Simulation summary

CrF₆Li₃ (P2₁/c, No. 14) was studied in r2SCAN+U, where its volume per atom equals 9.4 Å³ per atom.

Bi₃PbTl₄ (I4/mmm, No. 139) was studied in r2SCAN, where its volume per atom equals 31.6 Å³ per atom.

MgO₈Zn₇ (P3m1, No. 156) was studied in HSE06, where its volume per atom equals 11.9 Å³ per atom.

Within r2SCAN, AlO₆TeY (P3̄1c, No. 163) is found to have a volume per atom of 11.8 Å³ per atom.

AuTa (P4/nmm, No. 129) was studied in r2SCAN, where its volume per atom equals 17.5 Å³ per atom.

Within r2SCAN, B₄LiMg (P6/mmm, No. 191) is found to have a volume per atom of 9.3 Å³ per atom.

Within r2SCAN, As₆Mg₄Rh₇ (Im3̄m, No. 229) is found to have a volume per atom of 15.5 Å³ per atom. Measurements on As6Mg4Rh7 (Im-3m) find a volume of 15.43 Å³/atom (diffraction).

Within HSE06, Ag2ZnSnO4 (P2/m) is found to have a volume per atom of 13.6 Å³ per atom.

H₄N₂Sr (P2₁/c, No. 14) was studied in r2SCAN+rVV10, where its volume per atom equals 11.3 Å³ per atom. In experiments on H4N2Sr (I41/amd), the volume is 11.58 Å³/atom (diffraction).

Within r2SCAN, GaMg₂NbO₆ (R3, No. 146) is found to have a volume per atom of 10.5 Å³ per atom.

Se₂Ta₅ (I4/mmm, No. 139) was studied in optB86b-vdW, where its volume per atom equals 18.8 Å³ per atom.

K2Cu3S2I (R-3m) was studied in r2SCAN+rVV10, where its volume per atom equals 27.6 Å³ per atom.

CaDy₂N₆Ta₂W (C222₁, No. 20) was studied in r2SCAN, where its volume per atom equals 11.8 Å³ per atom.

NaO₆Pt₃ (Cmmm, No. 65) was studied in PBEsol, where its volume per atom equals 11.5 Å³ per atom.

Cu₂P₈Zn (P2₁/c, No. 14) was studied in r2SCAN, where its volume per atom equals 17.1 Å³ per atom.

Lu3CdO (Pm-3m) was studied in r2SCAN, where its volume per atom equals 19.9 Å³ per atom.